We ran r²SCAN+rVV10 on AgNO2 (space group Imm2) and found that its mean atomic volume is 12.8 A^3/atom. Experiment gives it a volume of 14.10 Å³/atom (diffraction).
We ran HSE06+D3 on monoclinic Cu2Ga2SeS3 (space group C2) and found that its mean atomic volume is 18.9 A^3/atom.